Crystal & Space group & System & Functional & Remark & Result & experiment \\
\hline
Ag$_{3}$Sb & P$\bar{6}$m2 & - & AM05 & - & mean atomic volume 19.2 Å^3/atom & Ag3Sb (Pmm2): volume = 18.93 Å³/atom (diffraction) \\
LuAlO$_{3}$ & R3c & +1.6% biaxial strain in the (0001) plane & GGA-PBEsol & - & static k value 23.8 & LuAlO3 (orthorhombic, Pnma): static permittivity = 12 (film, accumulation capacitance) \\
B2NP & R3m & -2.4% biaxial strain in the (0001) plane & PET-OMAD-S (machine-learned potential) & - & total energy per atom referenced to zero strain 14.89 meV per atom; average in-plane normal stress (+ tensile, − compressive) -11.68 GPa & - \\
Li$_{2}$HfWO$_{6}$ & R3 & -4.5% uniaxial strain along [0001] & GGA-PBE & doubtful & direction-averaged hole mass m$_{h}$ (harmonic mean) 3.528 m_e & - \\
Cu$_{2}$ScGaO$_{4}$ & P$\bar{3}$m1 & - & SevenNet-l3i5+D3(BJ) (machine-learned potential) & - & E$_{f}$ -1.84 eV atom⁻¹ & - \\
WS$_{3}$ & P6/mmm & at 4 GPa & GFN1-xTB (tight binding) & - & electronic DOS in a window of about ±0.4 eV centered on the Fermi energy 0.290 states/eV per atom & - \\
VFeNiSi & I$\bar{4}$m2 & at 8 GPa & GGA-PBE & - & (V − V$_{0}$)/V$_{0}$ -3.493 % & - \\
CuFeSe$_{2}$ & P3m1 & +0.75% biaxial strain in the (0001) plane & GGA-PBE & - & out-of-plane strain normal to (0001) -0.585 % & - \\
Ti$_{5}$HfCN$_{5}$ & Cm & -1% uniaxial strain along [100] & PET-MAD-S 1.6 (machine-learned potential) & - & mean atomic volume 10.0 Å^3/atom & - \\
Sr$_{2}$CaZr$_{3}$O$_{9}$ & Cmmm & - & LDA & - & mean atomic volume 13.7 Å^3/atom & - \\
AgCu$_{2}$Sn & Amm2 & - & GGA-PBEsol & - & mean atomic volume 15.4 Å^3/atom & - \\
PtCu3Al8 & C2 & - & GGA-PBE & - & computed E$_{g}$ 0.00 eV & - \\